DFT results

When monoclinic V-Co-Cu compound V2Co3Cu3 in C2/m, no. 12 (-4.5% strain along the [001] axis, no transverse cell relaxation) is calculated with PBEsol, the DOS within ~0.2 eV of EF is 0.604 states/eV per atom.
We ran SevenNet-l3i5 (machine-learned potential) on perovskite SrCoO3 (biaxial ε∥ = +1%, (111) plane) and found that its E_strain is 1.460 meV atom⁻¹ and its mean in-plane stress σ∥ (positive = tensile) is 2.014 GPa.
We ran PBEsol on a two-dimensional (2D) nanosheet of MoSe2 (molybdenum selenide) (in-plane uniaxial ε = +2.4%, ⊥ shortest lattice translation) and found that its E_strain is 5.670 meV atom⁻¹ and its σ2D (uniaxial, tensile positive) is 2.534 N/m.
We ran MACE-MPA-0 (machine-learned potential) on SrEu3O4 in Pm-3m (on the lattice of BaEu3O4) and found that its bulk modulus B0 is 58 GPa.
When orthorhombic Gd-Co-In compound Gd5Co2In4 in Pbam, no. 55 is calculated with PBE+U, the formation enthalpy is -0.40 eV/atom.
When hexagonal ZrN (zirconium nitride) in P63/mmc, no. 194 (biaxial ε∥ = -1%, (11-20) plane) is calculated with r²SCAN, the V/N is 11.9 Å3/atom. As measured, unstrained ZrN (Fm-3m) has a volume of 11.99 Å³/atom (diffraction).
We ran PET-OMAD-S (machine-learned potential) on trigonal LaAgOS in P3m1, no. 156 and found that its V/N is 21.4 Å3/atom. In the lab, LaAgOS (P4/nmm) shows a volume of 18.53 Å³/atom (diffraction).
When ZrSiC2 in Cm is calculated with PBE, the effective mass of electrons is 0.61 m0.